Calculated properties

Sc8Te in P-62m by HSE03 => computed band gap 0.00 eV
Ru3Ge in P6_3/mmc by MS-B86bl => computed band gap 0.00 eV
Cd2HgZn2Se5 in R3m, (11-20) surface plane, 4.2 Å film by hybrid DFT (HSE06) => computed band gap 2.70 eV
Hf2TiS5Se in Cm, 2D slab, 3 layers by r²SCAN+rVV10 => computed band gap 0.69 eV
Ca2Pb4Te2Se3S in Pmmm by N12-SX => computed band gap 1.31 eV
Nb6Mo5Ru in Immm, (001) surface plane, 6.8 Å film by DFT (PBEsol) => computed band gap 0.00 eV
Pb6STe4Se in Cm by DFT (r2SCAN) (remark: doubtful: the cells may differ in a second way, such as a distortion that only some of them made, so their differences needn't come from the stated change) => computed band gap 0.98 eV
Pt4Cu3 in I4/mmm by HISS => computed band gap 0.00 eV
Mn2Ga2Sn, (0001) surface slab, about 15 Å thick (on the ordered crystal's own axes), with Cd for the outermost Ga by PBEsol+DMFT => computed band gap 0.00 eV
Ti2VIr3 in P4/mmm, (101) surface plane, 11.0 Å film by DFT (LDA) => computed band gap 0.00 eV
Sr2Cu in I4/mmm, (101) surface, 11.0 Å film by hybrid DFT (HSE06) => computed band gap 0.00 eV
Ca3Ga2O6 in I4/mmm, (101) surface plane, 11.1 Å film by hybrid DFT (HSE06) => computed band gap 3.37 eV
TaRh2Ni in I4/mmm by DFT (r2SCAN) => computed band gap 0.00 eV
In3Al2As4Sb in Imm2, (010) surface plane, 6.4 Å film by DFT (PBEsol) => computed band gap 0.00 eV
TaGaOCl4 in C2, sheet, 1 layer by hybrid DFT (HSE06) => computed band gap 2.75 eV
Ba3Zn2P4 in C2/m, (010) surface plane, 4.3 Å film by HSE03 => computed band gap 0.71 eV
NiCuAl2 in P4/mmm, (110) surface, 6.1 Å film by hybrid DFT (HSE06) => computed band gap 0.00 eV
TiNb5Mo6 in Immm, (001) surface plane, 20.3 Å film by hybrid DFT (HSE06) => computed band gap 0.00 eV
Ti3W2Zn, (110) film, about 9 Å thick, with Zr for the outermost Ti by HSEsol => computed band gap 0.00 eV
MoGeSi in Fmm2 by HSEsol => computed band gap 0.00 eV
Ru8Ge in C2/m by DFT (PBEsol) (remark: doubtful: it relaxed to a cell whose proportions differ from the given one's by over 8%) => computed band gap 0.00 eV
CdHgZnTe3 in P3m1, (11-20) surface, 6.7 Å film by DFT (LDA) => computed band gap 1.32 eV
Pt2Sn in I4/mmm, (100) surface plane, 9.8 Å film by r²SCAN+SOC => computed band gap 0.00 eV
Ti2WAl in Fm-3m, (110) surface plane, 11.1 Å film by hybrid DFT (HSE06) => computed band gap 0.00 eV
LiNbIrAl in F-43m, (110) surface, 4.3 Å film by hybrid DFT (HSE06) => computed band gap 0.00 eV
Hf3TaSiC in Aem2 by hybrid DFT (HSE06) => computed band gap 0.00 eV
CdZn2Se2Te in P3m1, (11-20) surface plane, 4.2 Å film by DFT (PBEsol) => computed band gap 2.21 eV
YSc5Rh3Pd3 in Imm2 by r²SCAN+D3(BJ) => computed band gap 0.00 eV
SnGe3Se3Te in R3m by HISS+SOC => computed band gap 0.43 eV
SrAuBi2 in P4/nmm, (100) surface, 9.5 Å film by vdW-DF3-opt1 => computed band gap 0.00 eV
CrPS4 in C2/m, 2D slab, 2 layers by hybrid DFT (HSE06) => computed band gap 2.15 eV; vs observed: bulk CrPS4 (C2/m): optical gap 1.4 eV (optical absorption edge)
Au2Ag3Zn6 in C2/m by v2-sregTM => computed band gap 0.00 eV